DFT results

Compound; Symmetry; System; Method; Remark; Result; experimental value
RbSnSe2S; P-1; P substituting for Se (5-fold site), 1 in 12; r²SCAN; -; "total magnetic moment per cell 1 Bohr magnetons; largest single-site spin moment (m_max) 0.351 Bohr magnetons"; -
scheelite-type strontium molybdate; I41/a, no. 88; -; TASK; -; conduction-band effective mass 2.92 m_e; -
WMoS4; Cmm2; -; HSEsol; -; calculated electronic band gap 1.47 eV; WMoS4 (alloy, P63/mmc): band gap = 1.4 eV (photoluminescence at ambient conditions)
Ta2Ru3Co3; P-4m2, no. 115; -; HSE06; -; density of electronic states g(E) within roughly 0.4 eV on either side of the Fermi level 0.605 states/eV per atom; -
CaSn2S3; I4/mmm; (110) surface, 5.7 Å film; optPBE-vdW; -; calculated minimum vertical band gap 1.838 eV; -
Fe3CoNi12; P4/mmm; -; EAM (force field); -; K0 165 GPa; -
Ti4CrGa3; I4/mmm, no. 139; -; PBEsol; -; ΔEf -0.39 eV per atom; -
MgGa3; Pm-3m, no. 221; neutral gallium interstitial (Ga_i), 32-site supercell; vdW-DF-cx; doubtful; density of electronic states g(E) within roughly 0.4 eV on either side of the Fermi level 0.387 states/eV per atom; -
Cu2CrS4; P-42m, no. 111; 2D form, 2-layer; rVV10; -; VBM depth below vacuum 5.52 eV; -
TiRh2; -; (010)-oriented slab, ~12 Å thick, outermost Ti replaced by Hf; HSE03; -; calculated electronic band gap 0.00 eV; -
TaMo2RuGe8; Pm, no. 6; neutral boron interstitial (B_i), vs. pure elements, 24 atoms/cell; r2SCAN+rVV10; -; formation energy E_f 2.12 eV; -
Mg6Ir4ZnCdSi4; Cm, no. 8; -; r²SCAN; -; "volumetric mass density 7.623 g/cm³; average nearest-neighbor distance 2.577 Å; cell parameter a 18.96 Å; b 4.157 Å; lattice parameter c 7.194 Å; β (conventional cell) 112.2 degrees"; -
Ta5Mo; C2/m, no. 12; scandium substitutional on tantalum (ScTa) (site 3 of 3), 1/20 substitution; HSE06; -; substitution energy E_sub 0.85 eV; -
BaCaMg; I4mm, no. 107; neutral barium monovacancy (VBa), vs. pure elements, 27 atoms/cell; AM05; doubtful: it includes the strain energy of another functional's geometry; formation energy E_f 1.53 eV; -
NaCdSb; P4/nmm, no. 129; neutral cadmium monovacancy (VCd), vs. pure elements, 24 atoms/cell; r²SCAN; doubtful; formation energy E_f 1.01 eV; -
titanium dichloride (TiCl2); Fmm2, no. 42; 2D form, 2-layer; r2SCAN+D3(BJ); -; cleavage energy Ecl 0.31 J/m2; -